At the LDA (VWN) level, a (001)-oriented surface of rock-salt MgS in Fm-3m (10.4-Å-thick slab) shows a computed minimum vertical band gap of 3.029 eV.
According to DFT (LDA), the (010) surface of HfZrO4 in Pmmn (7.2 Å film) has a computed minimum vertical band gap of 3.531 eV.
According to PBEsol0, Ca4P2O in I4/mmm has a computed minimum vertical band gap of 2.955 eV.
According to HSE06@PBE, Ga3AlAs2P2 in Cm has a computed minimum vertical band gap of 2.017 eV.
At the HSE06@PBE level, a 2D slab of SnSSe in Pm (2 ML) shows a computed minimum vertical band gap of 1.543 eV.
According to WC, the (100) surface of rutile TiO2 in P42/mnm (11.5 Å film) has a computed minimum vertical band gap of 2.067 eV. In the lab, bulk TiO2 (rutile, P42/mnm) shows a smallest direct gap of 3.2 eV.
At the HSE06+D4 level, the (11-20) surface of CdHgTe2 in P3m1 (9.2 Å film) shows a computed minimum vertical band gap of 1.918 eV.
According to HSE06@PBE, SnSi2C3 in Imm2 has a computed minimum vertical band gap of 1.987 eV.
According to HSEsol, a (100)-oriented surface of YSc2In2N5 in C2/m (18.7-Å-thick slab) has a computed minimum vertical band gap of 0.599 eV.
At the rev-vdW-DF2 level, Sr3As4 in Fdd2 shows a computed minimum vertical band gap of 0.844 eV.
According to DFT-PBEsol, WMoS2Te2 in Cm has a computed minimum vertical band gap of 1.191 eV.
According to HSE06@PBE, a (11-20)-oriented surface of AlGaO3 in R3c (4.9-Å-thick slab) has a computed minimum vertical band gap of 3.841 eV. Experiment gives AlGaO3 (alloy, R-3c) a band gap of 6.45 eV (film, XPS energy-loss onset).
According to DFT-PBE, a (11-20)-oriented surface of CdSnTe3 in R3m (4.4-Å-thick slab) has a computed minimum vertical band gap of 1.179 eV.
According to HSE06@PBE, a (010)-oriented surface of SiO2 in Pna2_1 (7.1-Å-thick slab) has a computed minimum vertical band gap of 5.560 eV. Measurements on bulk SiO2 (P42/mnm) find an optical gap of 8.75 eV (single crystal, 290 K, optical absorption threshold).
At the DFT-PBEsol level, a (110)-oriented surface of diamond cubic Si (H-terminated 3.8 Å slab) shows a computed minimum vertical band gap of 2.042 eV. In the lab, bulk Si (Fd-3m) shows a smallest direct gap of 3.4 eV (300 K).
According to HSE06@PBE, a (110)-oriented surface of Na2S in Fm-3m (11.3-Å-thick slab) has a computed minimum vertical band gap of 3.408 eV.